Computed values

With r2SCAN+U, we obtain for trirutile-type Li2MoF6 in P42/mnm a density of 3.74 g/cm³ and an energy above competing phases of -41 meV/atom.

Calculations on NiRhAs in P4/nmm with r2SCAN yield a bulk modulus of 208 GPa.

With r2SCAN, we obtain for Ti2ZrS in Cmc2_1, No. 36 a density of 5.44 g/cm³, a cohesive energy of 5.32 eV/atom and a states at Fermi level of 0.692 per eV per atom.

With r2SCAN, we obtain for ordered Ga0.5Al0.5O in R-3m, No. 166 a bulk modulus of 177 GPa.

Calculations on BaSi2-type BaGe2 with r2SCANh yield a net magnetic moment of 0.00 μB per atom.

With r2SCAN+rVV10, we obtain for the (210) surface of Cs2MoI6 in Fm-3m a work function of 5.46 eV.

Calculations on Cd4TeSe2S in I-42m, No. 121 with r2SCAN+rVV10 yield a formation energy of -0.68 eV per atom.

Calculations on a (100) slab of ringwoodite (Mg2SiO4) with r2SCAN yield a surface energy of 1.61 J/m².

With r2SCAN+rVV10, we obtain for orthorhombic Sr2Si a net magnetic moment of 0.00 μB per atom.

Calculations on SnZrTe in P4/nmm, No. 129 with r2SCAN yield a net magnetic moment of 0.00 μB per atom.

Calculations on Bi2Ba3O6 in I4/mmm, No. 139 with r2SCAN yield a net magnetic moment of 0.00 μB per atom.

With PBEsol+DMFT at 600 K with a fixed double counting, we obtain for Al2Fe3Si4 in Cmcm, No. 63 a magnetic ions' share of the states at the poorer edge of the gap by DMFT, taken as 0 if there is no gap or a wide band sets it of 0.00 %.

Measurements on NbSe2 (P63/mmc) find a volume of 21.44 Å³/atom (diffraction). With r2SCAN+rVV10, we obtain for 2H-NbSe2 in P63/mmc a volume of 22.7 Å³ per atom.

With r2SCAN, we obtain for Fe3GaSi2 in P6/mmm a shear modulus of 98 GPa and a Young's modulus of 241 GPa.

Calculations on a (10-15) slab of MoZnN2 in P6_3mc, No. 186 with r2SCAN yield a surface energy of 2.19 J/m².

With r2SCAN, we obtain for TaBaO3 in P6_3/mmc, No. 194 a net magnetic moment of 0.00 μB per atom.

With r2SCAN, we obtain for Al2SbP in P-4m2 a bulk modulus of 70 GPa.

With r2SCAN, we obtain for Li3WO4 in P2/c a volume of 8.9 Å³ per atom.

Calculations on Ni3Co2Th in Cmmm, No. 65 with r2SCAN yield a density of 10.45 g/cm³, an energy above competing phases of 18 meV/atom, a cohesive energy of 5.13 eV/atom and a states at Fermi level of 0.81 per eV per atom.

Calculations on tetragonal InTe in I4/mcm with r2SCAN yield a shear modulus of 13 GPa and a Young's modulus of 34 GPa.

With r2SCAN, we obtain for a (150) slab of beta-WB in Cmcm, No. 63 a work function of 4.73 eV.

With r2SCAN+rVV10, we obtain for CdGa4Sb4Se in R3m a shear modulus of 30 GPa and a Young's modulus of 76 GPa.

In experiments on SiP (Cmc21), the band gap is 1.71 eV. With HSE06, without spin-orbit coupling, we obtain for orthorhombic SiP in Cmc2_1, No. 36 a theoretical band gap in the cell of 1.87 eV.

Calculations on Sn3Zr5 in P6_3/mcm, No. 193 with PBEsol yield a net magnetic moment of 0.00 μB per atom.